Calculated properties

PBEsol gives NbTaLi$_2$O$_6$ (R$\bar{3}$, #148) ((0001) plane strained biaxially by +4.5%) an average volume per atom of 11.2 A^3/atom.

PBE predicts that InSc$_3$YN$_5$ (R3m, #160) has an average volume per atom of 12.4 A^3/atom.

SevenNet-0 (machine-learned potential) predicts that MnFePdNi (P4mm) has an average volume per atom of 13.0 A^3/atom.

MACE-MPA-0 (machine-learned potential) predicts that NiCoSi$_4$ (P4/mmm, #123) (-0.75% [100] uniaxial strain) has an average volume per atom of 13.1 A^3/atom.

EAM (force field) gives CuNi$_4$Co$_3$ (P3m1, #156) ((10$\bar{1}$0) plane strained biaxially by -3%) an average volume per atom of 10.8 A^3/atom.

PBE predicts that Mn$_3$Li$_2$B$_2$ (Pbam, #55) has an average volume per atom of 10.1 A^3/atom.

CHGNet 0.3.0 (machine-learned potential) gives AlAgCo (P3m1, #156) an average volume per atom of 14.6 A^3/atom.

SCAN gives WC-type tungsten mononitride an average volume per atom of 10.1 A^3/atom. Measurements on WN (P-6m2) find a volume of 10.23 Å³/atom (diffraction).

LDA predicts that CsCl-type VMn has an average volume per atom of 11.2 A^3/atom. As measured, it has a volume of 12.19 Å³/atom (diffraction).

r²SCAN gives ordered Hf$_{0.5}$Zr$_{0.5}$N (P$\bar{6}$m2, #187) an average volume per atom of 11.8 A^3/atom.

SevenNet-l3i5 (machine-learned potential) predicts that TiHf$_2$CN$_2$ (P3m1, #156) has an average volume per atom of 11.4 A^3/atom.

PBE gives Ti3Mo3C5 (Cm) an average volume per atom of 11.1 A^3/atom.

PET-OMat-S (machine-learned potential) predicts that Ni$_2$OSe (R$\bar{3}$m, #166) has an average volume per atom of 13.5 A^3/atom.

PBEsol predicts that MoTiN$_2$ (P$\bar{6}$m2, #187) ((0001) plane strained biaxially by +1%) has an average volume per atom of 9.8 A^3/atom.

PBEsol gives NiPd$_2$PtSi$_4$ (Pm, #6) (+1% [100] uniaxial strain) an average volume per atom of 14.0 A^3/atom.

PBEsol gives Ti$_3$Sr$_2$BaO$_9$ (P$\bar{3}$m1, #164) ((0001) plane strained biaxially by +2.25%) an average volume per atom of 12.5 A^3/atom.